{"formula": "corundum-type In2S3", "measured": "In2S3 (I41/amd): bulk modulus = 57 GPa (powder, 300 K, synchrotron X-ray diffraction in a diamond anvil cell); In2S3 (spinel, Fd-3m): pressure slope of the gap = 76 meV/GPa (298 K, indirect gap, optical absorption)", "xc": "r2SCAN meta-GGA", "band-gap shift per unit pressure [meV/GPa]": 93.0, "theoretical change in band gap per unit volumetric strain [eV]": -7.69, "theoretical volume deformation potential of the minimum direct band gap [eV]": -8.24, "K [GPa]": 82.7}
{"formula": "C9H17NO4", "sg": "P21", "xc": "r²SCAN+rVV10", "band-gap shift per unit pressure [meV/GPa]": 130, "theoretical change in band gap per unit volumetric strain [eV]": -1.78, "theoretical volume deformation potential of the minimum direct band gap [eV]": -1.78, "K [GPa]": 13.6}
{"formula": "NaSmTe2", "sg": "R-3m", "xc": "r²SCAN+rVV10", "remark": "4f levels left out", "band-gap shift per unit pressure [meV/GPa]": -80.3, "theoretical change in band gap per unit volumetric strain [eV]": 2.62, "theoretical volume deformation potential of the minimum direct band gap [eV]": 1.15, "K [GPa]": 32.7}
{"formula": "SrMgGe", "sg": "Pnma", "xc": "r2SCAN meta-GGA", "band-gap shift per unit pressure [meV/GPa]": -34.4, "theoretical change in band gap per unit volumetric strain [eV]": 1.46, "theoretical volume deformation potential of the minimum direct band gap [eV]": 0.63, "K [GPa]": 42.4}
{"formula": "InCr5S8", "sg": "P1", "xc": "r2SCAN meta-GGA", "band-gap shift per unit pressure [meV/GPa]": -4.7, "theoretical change in band gap per unit volumetric strain [eV]": 0.28, "logarithmic volume derivative of the magnetic moment": 0.34, "K [GPa]": 58.3}
{"formula": "gamma-LiFeO2", "sg": "I41/amd", "measured": "LiFeO2 (disordered rock salt, Fm-3m): bulk modulus = 152.8 GPa (300 K, synchrotron powder XRD)", "xc": "r²SCAN+U", "band-gap shift per unit pressure [meV/GPa]": -10.6, "theoretical change in band gap per unit volumetric strain [eV]": 1.37, "theoretical volume deformation potential of the minimum direct band gap [eV]": 0.93, "logarithmic volume derivative of the magnetic moment": 0.07, "K [GPa]": 129}
{"formula": "Mn(BH4)2", "sg": "I41/acd", "xc": "r2SCAN meta-GGA", "band-gap shift per unit pressure [meV/GPa]": -105, "theoretical change in band gap per unit volumetric strain [eV]": 3.09, "theoretical volume deformation potential of the minimum direct band gap [eV]": 3.04, "logarithmic volume derivative of the magnetic moment": 0.08, "K [GPa]": 29.4}
{"formula": "CuFe2Rh3S8", "sg": "R3m", "xc": "r2SCAN meta-GGA", "band-gap shift per unit pressure [meV/GPa]": -4.8, "theoretical change in band gap per unit volumetric strain [eV]": 0.51, "theoretical volume deformation potential of the minimum direct band gap [eV]": 1.13, "logarithmic volume derivative of the magnetic moment": 0.55, "K [GPa]": 105}
{"formula": "C12H12Cl3N2Sb", "sg": "P-1", "xc": "r²SCAN+rVV10", "band-gap shift per unit pressure [meV/GPa]": -71.3, "theoretical change in band gap per unit volumetric strain [eV]": 0.88, "theoretical volume deformation potential of the minimum direct band gap [eV]": 0.88, "K [GPa]": 12.3}
{"formula": "Ti2Pt2AlSb", "sg": "I-42d", "xc": "r2SCAN meta-GGA", "band-gap shift per unit pressure [meV/GPa]": 5.9, "theoretical change in band gap per unit volumetric strain [eV]": -0.89, "theoretical volume deformation potential of the minimum direct band gap [eV]": -0.89, "K [GPa]": 150}
{"formula": "YAg2F6", "sg": "C2/m", "xc": "r2SCAN meta-GGA", "band-gap shift per unit pressure [meV/GPa]": 15.1, "theoretical change in band gap per unit volumetric strain [eV]": -0.95, "theoretical volume deformation potential of the minimum direct band gap [eV]": -1.07, "logarithmic volume derivative of the magnetic moment": 0.04, "K [GPa]": 62.9}
{"formula": "Li3AlN2", "sg": "Ia-3", "xc": "r2SCAN meta-GGA", "band-gap shift per unit pressure [meV/GPa]": 3.3, "theoretical change in band gap per unit volumetric strain [eV]": -0.38, "theoretical volume deformation potential of the minimum direct band gap [eV]": -0.35, "K [GPa]": 112}